DFT results

[PBE+D3(BJ)] Pt4 S3 Se3 Te2 (Pm, No. 6): volume = 20.0 Å³/atom
[DFT (PBE)] SC16 GaAs (Pa-3, No. 205): volume = 22.1 Å³/atom; vs experimental value: GaAs (F-43m): volume 22.59 Å³/atom (diffraction)
[PBE+U] F4 Mn1 Pb1 (I41/a, No. 88): volume = 16.0 Å³/atom
[MACE-MPA-0 (machine-learned potential)] O3 Pb1 Si1 (R32, No. 155): volume = 11.9 Å³/atom; vs experimental value: O3 Pb1 Si1 (P2/c): volume 14.93 Å³/atom (diffraction)
[GFN1-xTB (tight binding)] Ge1 Sn1 (F-43m, No. 216): volume = 28.3 Å³/atom
[DFT (PBEsol)] Nb1 Se2 (I41/a, No. 88): volume = 22.8 Å³/atom; vs experimental value: Nb1 Se2 (P-6m2): volume 21.56 Å³/atom (diffraction)
[DFT (PBEsol)] Ba1 O6 Sr1 Ti2 (R3m, No. 160), biaxially strained by -2% in the (0001) plane: volume = 11.9 Å³/atom
[DFT (PBE)] Fe1 K1 Te2 (C2/c, No. 15), biaxially strained by +3% in the (010) plane: volume = 35.1 Å³/atom
[DFT (r2SCAN)] Pb1 Si4 (R3m, No. 160): volume = 23.7 Å³/atom
[DFT (PBEsol)] Ti12In2SnSi (P-6m2): volume = 16.8 Å³/atom
[DFT (PBEsol)] Ba2AlTaO6 (P4/mmm), +2% biaxial strain in the (100) plane: volume = 13.1 Å³/atom
[DFT (r2SCAN)] C1 Ge7 Si8 (Amm2, No. 38), +2% [100] uniaxial strain: volume = 19.9 Å³/atom
[DFT (PBE)] Co1 Ni1 Ru2 Si4 (Pm, No. 6): volume = 12.9 Å³/atom
[DFT (PBEsol)] lambda-Ta2O5, 10 GPa: volume = 11.7 Å³/atom; vs experimental value: Ta2O5 (Pmmm) at ambient pressure: volume 12.73 Å³/atom (diffraction)
[PET-OMat-S (machine-learned potential)] Ho1 Ru2 Sn2 (I4/mmm, No. 139): volume = 21.6 Å³/atom
[DFT (PBE)] C1 N3 Ta2 V2 (P-6m2, No. 187): volume = 10.1 Å³/atom
[PET-OMat-S (machine-learned potential)] C1 Si7 (Pm, No. 6): volume = 17.5 Å³/atom
[PW91] Sc2InN3 (P-3m1): volume = 12.1 Å³/atom
[DFT (PBE)] KRe2S6 (Fd-3m): volume = 25.9 Å³/atom
[DFT-LDA] Ca1 Mn1 O3 (P63/mmc, No. 194) (remark: not the ground state): volume = 10.5 Å³/atom
[DFT (r2SCAN)] Hf2ZrTiO8 (I-42m), +1% uniaxial strain along [110]: volume = 10.9 Å³/atom
[SevenNet-0+D3(BJ) (machine-learned potential)] ilmenite AgSbO3 (R-3): volume = 13.9 Å³/atom; vs experimental value: AgSbO3 (Fd-3m): volume 13.44 Å³/atom (298 K, diffraction)
[DFT (PBE)] TaNbO5 (Pmm2), +1% biaxial strain in the (001) plane: volume = 12.9 Å³/atom
[DFT (PBEsol)] Br7 In4 (R-3m, No. 166): volume = 34.0 Å³/atom; vs experimental value: volume 35.09 Å³/atom (diffraction)
[DFT (PBEsol)] SrSnO3 (Imma): volume = 13.2 Å³/atom; vs experimental value: SrSnO3 (Pnma): volume 13.07 Å³/atom (diffraction)
[DFT (PBEsol)] Co3 Cu3 O8 (R-3m, No. 166): volume = 9.5 Å³/atom
[optB86b-vdW] Ni1 Ti1 (P4/nmm, No. 129): volume = 13.4 Å³/atom; vs experimental value: Ni1 Ti1 (P21/m): volume 13.70 Å³/atom (diffraction)
[MACE-MPA-0+D3(BJ) (machine-learned potential)] Au4 K1 La1 O8 (I-4, No. 82): volume = 14.3 Å³/atom
[DFT (PBE)] Cu4 Fe1 (R-3m, No. 166): volume = 11.9 Å³/atom
[DFT (r2SCAN)] Na3As-type Na3Sb: volume = 29.1 Å³/atom; vs experimental value: volume 29.48 Å³/atom (diffraction)
[DFT (PBE)] Al5 As5 In2 P2 (R3m, No. 160): volume = 24.3 Å³/atom
[MACE-MPA-0 (machine-learned potential)] Fe4 O9 Ta2 (P-3c1, No. 165), biaxially strained by +0.75% in the (0001) plane: volume = 11.9 Å³/atom